According to PBEsol, SnSi5 (Imm2) (at 1 GPa) (remark: doubtful: the gap is so narrow that the bands may be inverted) has a direction-averaged hole mass mh (harmonic mean) of 0.192 m0.

At the RPBE level, Ag₂In₂SnSb (P-4m2) shows a DOS within ~0.2 eV of EF of 0.405 states/eV per atom.

According to PW91, CaAl2ZrO6 (P4/mmm) has a formation energy of -3.16 eV/atom.

According to rev-vdW-DF2, WTiSe₂Te₂ (P-6m2) has an a-axis lattice constant of 3.521 Å, a length of lattice vector c of 13.21 Å, a density of 7.554 g cm⁻³, an average nearest-neighbor distance of 2.662 Å, a minimum first-shell distance around Ti of 2.585 Å and a distance from Ti to its farthest first-shell neighbor of 2.585 Å.

At the HSEsol level, Fe₃SO₆ (R3) (at 5 gigapascals) shows a total magnetic moment per atom of 0.40 μB per atom.

According to PBE+U, KEuFe₄As₄ (P4/mmm) has a highest spin magnetic moment among all atomic sites of 6.730 μ_B.

According to rev-vdW-DF2, ZrPdSe4 (P2/m) has a mean distance d_avg of the 3 nearest atoms from the Se site of 2.634 Å.

At the WC level, Co₃Rh (P-6m2) shows a DOS within ~0.2 eV of EF of 1.063 states/eV per atom, an average electron speed at the Fermi level of 3.042 10⁵ m/s, a degree of spin polarisation around EF of -26.48 % and a highest spin magnetic moment among all atomic sites of 1.714 μ_B.

In experiments on Bi (R-3m), the volume is 35.38 Å³/atom (diffraction). According to SevenNet-l3i5 (machine-learned potential), Bi (C2/m) has a volume of 34.1 Å^3/atom.

At the SevenNet-0 (machine-learned potential) level, half-Heusler YNiBi shows a minimum optical phonon frequency ω_min at the Γ point (imaginary modes negative) of 125.4 cm-1.

According to PBE, ordered SnSi₁.₅Ge₁.₅C (R3m) has a DOS within ~0.2 eV of EF of 0.134 states/eV per atom.

According to r2SCAN, InBGe (P6₃/mmc) has a density of 5.782 g cm⁻³, an average nearest-neighbor distance of 2.469 Å, an a-axis lattice constant of 3.519 Å, a length of lattice vector c of 10.62 Å and a mean distance d_avg of the 3 nearest atoms from the Ge site of 2.031 Å.

According to r2SCAN, KScHf2O6 (Amm2) (at 10 GPa) has a direction-averaged hole mass mh (harmonic mean) of 1.695 m0.

At the PBE level, SnCdZn₄O₆ (Cm) (remark: doubtful: the gap is so narrow that the bands may be inverted) shows a direction-averaged hole mass mh (harmonic mean) of 1.783 m0.

According to HSEsol, CdV2O6 (Fm-3m) has a computed energy band gap of 0.89 eV.

According to PBEsol, In2BSb3 (P-3m1) has a formation energy of 0.34 eV/atom.